Simulation summary

Calculations on lithium tetracyanoborate (LiBC4N4) [#215] with DFT (PBEsol) (remark: without LO-TO splitting) yield a highest Γ-point phonon frequency of 2282 1/cm.
With DFT (PBEsol), we obtain for Ag4CaP2 [#65] (at 2.5 GPa) (remark: without LO-TO splitting) a highest Γ-point phonon frequency of 423 1/cm.
When KMgF3 (Pm-3m) is measured, the highest zone-centre phonon is 457 cm⁻¹ (at room temperature, by far-infrared reflectivity, on a single crystal). Calculations on perovskite KMgF3 [Pm-3m] (+1.12% shear strain between [001] and [110]) with DFT (PBEsol) (remark: without LO-TO splitting) yield a highest Γ-point phonon frequency of 470 1/cm.
With DFT (PBEsol), we obtain for Cd5Se3Te2 [#44] (remark: without LO-TO splitting) a highest Γ-point phonon frequency of 188 1/cm.
With HSE06 hybrid DFT, we obtain for Ir2LaB2N [#139] (remark: without LO-TO splitting) a highest Γ-point phonon frequency of 1097 1/cm.
With rVV10, we obtain for Lu5N4 [#166] (remark: without LO-TO splitting) a highest Γ-point phonon frequency of 525 1/cm.
Calculations on Sc3GeSe2 [Immm] with HSE12 (remark: without LO-TO splitting) yield a highest Γ-point phonon frequency of 266 1/cm.
With r2SCAN meta-GGA, we obtain for Si3GeSn2 [#156] (remark: without LO-TO splitting) a highest Γ-point phonon frequency of 460 1/cm.